Calculated properties

We ran DFT-r2SCAN on SnCuSb in F-43m, cubic and found that its a is 6.511 Å, its density ρ is 7.316 g/cm³, its average nearest-neighbor distance is 2.819 Å and its shortest interatomic contact is 2.819 Å.

We ran DFT-r2SCAN on substitutional P on the S site (site 2 of 3) in LaS2 in Pnma, orthorhombic (substituted fraction x = 1/32) and found that its a is 8.160 Å, its b is 16.52 Å, its cell parameter along the c axis is 4.140 Å, its avg. dopant–NN distance is 2.113 Å and its lattice volume change on a per-atom basis is -0.349 %.

We ran DFT-r2SCAN on substitutional Si on the Ge site (9-fold site) in Pt5Ta4Ge5 in P1, triclinic (substituted fraction x = 1/10) and found that its a is 6.024 Å, its b is 7.337 Å, its cell parameter along the c axis is 7.338 Å, its average distance from the impurity site to the 9 nearest atoms is 2.814 Å and its lattice volume change on a per-atom basis is -0.394 %.

When Zr2Hf3S6Te4 in P1, triclinic is calculated with r2SCAN+D3(BJ), the a is 3.732 Å, the b is 9.390 Å and the cell parameter along the c axis is 11.69 Å.

We ran DFT-r2SCAN on substitutional Zn on the Al site (next to 12 Ti) in Al3Ti8 in C2/m, monoclinic (substituted fraction x = 1/9) and found that its a is 9.355 Å, its b is 3.911 Å, its cell parameter along the c axis is 10.23 Å, its average distance from the impurity site to the 12 nearest atoms is 2.864 Å and its lattice volume change on a per-atom basis is -0.395 %.

When Ir2SrAs2 in I4/mmm, tetragonal is calculated with DFT-r2SCAN, the a is 4.053 Å and the cell parameter along the c axis is 12.27 Å.

When Sn5Sr in Immm, orthorhombic is calculated with DFT-r2SCAN, the a is 4.552 Å, the b is 7.122 Å, the cell parameter along the c axis is 10.93 Å, the density ρ is 6.383 g/cm³, the average nearest-neighbor distance is 3.102 Å and the shortest interatomic contact is 2.950 Å.

We ran DFT-PBEsol on substitutional Y on the Pu site in PuGe3 in P4/mmm, tetragonal (substituted fraction x = 1/8) and found that its a is 4.199 Å, its cell parameter along the c axis is 4.148 Å, its average distance from the impurity site to the 12 nearest atoms is 2.978 Å and its lattice volume change on a per-atom basis is 0.643 %.

We ran DFT-HSE06 on NiCs2P2S6 in P2_1/c, monoclinic and found that its a is 5.997 Å, its b is 12.98 Å and its cell parameter along the c axis is 9.532 Å. In the lab, NiCs2P2S6 (P21/c) shows a = 5.957 Å (single crystal, single-crystal X-ray diffraction, on the paper's own axes).

We ran DFT-PBEsol on substitutional Hg on the Au site in AgAuF6 in R-3, rhombohedral (substituted fraction x = 1/4) and found that its a is 5.646 Å, its cell parameter along the c axis is 14.49 Å, its average distance from the impurity site to the 6 nearest atoms is 2.197 Å and its lattice volume change on a per-atom basis is -0.637 %.

We ran DFT-r2SCAN on substitutional Bi on the vanadium site in VTa4N5 in P-6m2, hexagonal (substituted fraction x = 1/4) and found that its a is 2.937 Å, its cell parameter along the c axis is 14.36 Å, its average distance from the impurity site to the 6 nearest atoms is 2.346 Å and its lattice volume change on a per-atom basis is 3.439 %.

We ran DFT-r2SCAN on Mn2Fe5Co in R3m and found that its a is 2.421 Å and its cell parameter along the c axis is 47.48 Å.

When CrIn2Se4 in Imma is calculated with DFT-r2SCAN, the a is 7.954 Å, the b is 8.081 Å and the cell parameter along the c axis is 11.04 Å.

When La substituting for Ca in CaBi2O6 in P-31m (1 in 6) is calculated with DFT-r2SCAN, the a is 5.567 Å, the cell parameter along the c axis is 5.026 Å, the average distance from the impurity site to the 6 nearest atoms is 2.447 Å and the lattice volume change on a per-atom basis is 1.740 %.

When substitutional Sn on the Si site in Ti4SiN3 in P6_3/mmc, hexagonal (x_Sn = 16.7%) is calculated with DFT-r2SCAN, the a is 3.003 Å, the cell parameter along the c axis is 22.72 Å, the average distance from the impurity site to the 12 nearest atoms is 2.891 Å and the lattice volume change on a per-atom basis is 1.425 %.

When substitutional La on the Ca site in CaBa3 in C2/m, monoclinic (substituted fraction x = 1/8) is calculated with DFT-r2SCAN, the a is 8.818 Å, the b is 8.821 Å, the cell parameter along the c axis is 13.05 Å, the average distance from the impurity site to the 12 nearest atoms is 4.346 Å and the lattice volume change on a per-atom basis is -1.159 %.

When Ba4SbBr5 in C2/m, monoclinic is calculated with DFT-HSE06, the a is 19.89 Å, the b is 4.994 Å, the cell parameter along the c axis is 8.551 Å, the density ρ is 4.329 g/cm³, the average nearest-neighbor distance is 3.279 Å and the cell angle beta (conventional cell) is 104.8 deg.

We ran DFT-PBEsol on KEuSiS4 in P21/m and found that its a is 6.591 Å, its b is 6.099 Å and its cell parameter along the c axis is 8.767 Å.

We ran DFT-r2SCAN on substitutional C on the N site (next to 4 Ga) in AlGa3N2P2 in R3m, rhombohedral (x_C = 25%) and found that its a is 3.490 Å, its cell parameter along the c axis is 35.46 Å, its average distance from the impurity site to the 4 nearest atoms is 2.046 Å and its lattice volume change on a per-atom basis is 0.116 %.

We ran DFT-r2SCAN on substitutional Ge on the Si site (site 4 of 4) in NiPdHf2Si4 in Pm, monoclinic (substituted fraction x = 1/16) and found that its a is 6.033 Å, its b is 3.047 Å, its cell parameter along the c axis is 6.807 Å, its average distance from the impurity site to the 10 nearest atoms is 2.769 Å and its lattice volume change on a per-atom basis is 0.694 %.

When MoOCl3 in P21/c is calculated with r2SCAN+rVV10, the a is 5.642 Å, the b is 13.39 Å and the cell parameter along the c axis is 6.023 Å.

We ran DFT-r2SCAN on substitutional P on the N site (next to 1 Y and 5 Zr) in Zr2YN3 in I4/mmm, tetragonal (substituted fraction x = 1/15) and found that its a is 3.347 Å, its cell parameter along the c axis is 14.20 Å, its average distance from the impurity site to the 6 nearest atoms is 2.509 Å and its lattice volume change on a per-atom basis is 3.530 %.

When Ir substituting for Rh in HfRhNi4 in F-43m (1 in 4) is calculated with DFT-r2SCAN, the a is 6.672 Å, the average distance from the impurity site to the 16 nearest atoms is 2.792 Å and the lattice volume change on a per-atom basis is -0.013 %.

We ran DFT-PBEsol on AgAl4 in I4/m and found that its a is 6.372 Å and its cell parameter along the c axis is 4.033 Å.

We ran DFT-r2SCAN on substitutional Mg on the Si site in C40 MoSi2 (substituted fraction x = 1/18) and found that its a is 4.633 Å, its cell parameter along the c axis is 6.545 Å, its average distance from the impurity site to the 10 nearest atoms is 2.669 Å and its lattice volume change on a per-atom basis is 1.454 %.

When Ti2ZrH4 in Fd-3m, cubic is calculated with DFT-r2SCAN, the a is 8.125 Å.

When substitutional In on the Hg site (site 2 of 2) in Hg4CdTe5 in I-4m2, tetragonal (x_In = 25%) is calculated with DFT-PBEsol, the a is 4.689 Å, the average distance from the impurity site to the 4 nearest atoms is 2.874 Å and the lattice volume change on a per-atom basis is 3.223 %.

When substitutional Mo on the W site (site 1 of 3) in W3VN4 in Pmm2, orthorhombic (substituted fraction x = 1/12) is calculated with DFT-r2SCAN, the a is 2.838 Å, the b is 5.621 Å, the cell parameter along the c axis is 4.907 Å, the average distance from the impurity site to the 6 nearest atoms is 2.203 Å and the lattice volume change on a per-atom basis is -0.108 %.

We ran DFT-r2SCAN on Al3Ni2IrY3 in P-62m, hexagonal and found that its a is 6.959 Å, its cell parameter along the c axis is 3.989 Å, its density ρ is 6.525 g/cm³, its average nearest-neighbor distance is 2.714 Å and its average distance from Ni to its 9 nearest neighbors is 2.829 Å.

When scheelite-type BaWO4 in I41/a is calculated with DFT-r2SCAN, the a is 5.652 Å and the cell parameter along the c axis is 12.66 Å. As measured, it has a = 5.6, c = 12.639 Å (H0_4 type, tetragonal, X-ray diffraction).

We ran DFT-HSE06 on substitutional Mn on the Zn site (6-fold site) in Mo3Zn2O8 in P6_3mc, hexagonal (substituted fraction x = 1/4) (remark: doubtful: this method may have relaxed the cell to another structure than the given one) and found that its a is 5.721 Å, its cell parameter along the c axis is 10.58 Å, its average distance from the impurity site to the 6 nearest atoms is 2.214 Å and its lattice volume change on a per-atom basis is 0.937 %.

When substitutional Sn on the Al site in AlZr3C2 MAX phase in P6_3/mmc, hexagonal (substituted fraction x = 1/6) is calculated with DFT-r2SCAN, the a is 3.341 Å, the cell parameter along the c axis is 19.93 Å, the average distance from the impurity site to the 12 nearest atoms is 3.215 Å and the lattice volume change on a per-atom basis is 0.350 %.